| formula | system | theory | atomic volume [A^3/atom] | experimental value |
|---|---|---|---|---|
| cubic Laves phase ZrCo2 | +1% equibiaxial strain in (001) | r²SCAN | 13.5 | unstrained ZrCo2 (Fd-3m): volume 13.89 Å³/atom (diffraction) |